Calculations on the (1 2 0) facet of wurtzite-stannite Cu2MnGeS4 with r2SCAN meta-GGA yield a surface energy per unit area of 0.34 J/m^2.

Calculations on CuTaO3 [R-3c] with HSE06 hybrid DFT yield a calculated band gap of 2.10 eV. In experiments on CuTaO3 (R-3c), the band gap is 2.23 eV (powder, diffuse reflectance).